Simulation summary

RuNi3Si8 [C2/m], at 4.5 GPa | DFT (PBEsol) | mean atomic volume 13 A^3/atom
Pb2HfSnO6 [P4mm], -1% biaxial strain in the (001) plane | DFT (PBEsol) | unit-cell parameter a 4.064 Å | lattice constant c 8.309 Å | calculated density 9.773 g/cc | average nearest-neighbor distance 2.130 Å | shortest Sn nearest-neighbour distance 2.000 Å | maximum distance from Sn to its first-shell neighbors 2.137 Å
SrCaMn₂Bi₄ intermetallic [P4mm, tetragonal] | LAK (remark: not the ground state; doubtful) | DOS near EF (about ±0.2 eV) 0.484 states/eV per atom
BaMn₂As₂ (barium manganese arsenide) [I4/mmm, tetragonal], +3% (110) biaxial strain | DFT-LDA | DOS near EF (about ±0.2 eV) 0.345 states/eV per atom | maximum spin magnetic moment on a single atom 2.971 μ_B [measured: unstrained BaMn2As2 (tetragonal ThCr2Si2-type, I4/mmm): ordered moment = 3.88 μB (for Mn, 10 K, neutron powder diffraction)]
MgZnSi₂O₆ [R3, rhombohedral], uniaxially strained by -3.6% along [11-20] | PET-OMAD-S (machine-learned potential) | strain energy Es 12.89 meV atom⁻¹ | σ (uniaxial, tension positive) -12.69 GPa
half-Heusler titanium cobalt antimonide [F-43m, cubic], uniaxially strained by -2.4% along [110] | r2SCAN meta-GGA | calculated Eg (direct) 1.854 eV
titanium vanadium tungsten nitride (TiVW₂N₂) [C222₁, orthorhombic], -2% (001) biaxial strain | r2SCAN meta-GGA | mean atomic volume 11 A^3/atom
tetragonal PTO [P4mm, tetragonal], uniaxially strained by +1.5% along [110] | revPBE | strain energy Es 1.653 meV atom⁻¹ | σ (uniaxial, tension positive) 2.431 GPa
zirconium nickel antimonide (Zr₃Ni₃Sb₄) [I-43d, cubic], pressurized to 7.5 GPa | PET-OMAD-S (machine-learned potential) | mean atomic volume 17 A^3/atom [measured: Zr3Ni3Sb4 (I-43d) at ambient pressure: volume = 18.60 Å³/atom (295 K, diffraction)]
tungsten molybdenum sulfide (W₃MoS₈) [Pm, monoclinic] | vdW-DF-cx | calculated bandgap 0.0 eV [measured: Mo0.25W0.75S2 (alloy, P63/mmc): band gap = 2.27 eV (1 layer, 300 K, scanning tunnelling spectroscopy)]
titanium vanadium boride (Ti₃VB₄) [Pm, monoclinic], +3% (001) biaxial strain | vdW-DF2 | DOS near EF (about ±0.2 eV) 0.583 states/eV per atom | strain energy Es 26.44 meV atom⁻¹ | average in-plane stress (σxx + σyy)/2 (tensile > 0) 12.03 GPa
magnesium cadmium zinc oxide (MgCd₃Zn₃O₇) [Cm, monoclinic], uniaxially strained by +0.8% along [001] | MACE-MPA-0 (machine-learned potential) | mean atomic volume 14 A^3/atom
SrCaZrTiO₆ [I-4, tetragonal] | MACE-MPA-0 (machine-learned potential) | mean atomic volume 13 A^3/atom
HfSiC₂ [P6₃mc, hexagonal], ε_biax = +1.5% in the (0001) plane, all other strains zero | DFT-LDA | strain energy Es 7.034 meV atom⁻¹ | average in-plane stress (σxx + σyy)/2 (tensile > 0) 5.794 GPa
strontium hafnium titanium oxide (Sr₂HfTiO₆) [P4/mmm, tetragonal] | DFT (PBEsol) (remark: doubtful: the cells may differ in a second way, such as a distortion that only some of them made, so their differences needn't come from the stated change) | E − E(Pmm2 ordering) 0.645 meV atom⁻¹
Ru3Co2Al5 [P2/m] | DFT (PBEsol) (remark: doubtful: it includes the strain energy of another functional's geometry) | formation energy per atom -0.6 eV per atom
strontium zirconium titanium oxide (Sr₂ZrTiO₆) [P4mm, tetragonal], pressurized to 6 GPa | DFT (PBEsol) | average electron effective mass 0.59 m0
Sb₄S₃Se₃, two-dimensional (2D) nanosheet | DFT (PBE) (remark: doubtful) | ionization potential 5.6 eV
gallium aluminum nitride (GaAl₃N₄) [P-43m, cubic], +2% (001) biaxial strain | GW (G₀W₀@PBEsol) | calculated Eg (direct) 4.453 eV [measured: Al0.75Ga0.25N (alloy, wurtzite, P63mc): band gap = 5.25 eV (film, 300 K, deep-UV photoluminescence)]
Cd₂SeTe [P3m1, trigonal], -0.5% (11-20) biaxial strain | DFT-LDA | unit-cell parameter a 4.387 Å | lattice constant c 7.170 Å | calculated density 5.962 g/cc | average nearest-neighbor distance 2.649 Å | shortest Te nearest-neighbour distance 2.741 Å | maximum distance from Te to its first-shell neighbors 2.779 Å
ZrSnS₃Se [P3m1, trigonal], pressurized to 3 GPa | DFT-LDA | mean atomic volume 21 A^3/atom
AlGa₃SbP₃ [R3m, rhombohedral] | DFT (PBE) | mean atomic volume 23 A^3/atom
InPS₄ [I-4, tetragonal], uniaxially strained by +3% along [100] | GLLB-SC (remark: doubtful) | direction-averaged hole mass mh (harmonic mean) 1.072 m0
InAl2 [Cmcm] | r2SCAN meta-GGA | mean atomic volume 20 A^3/atom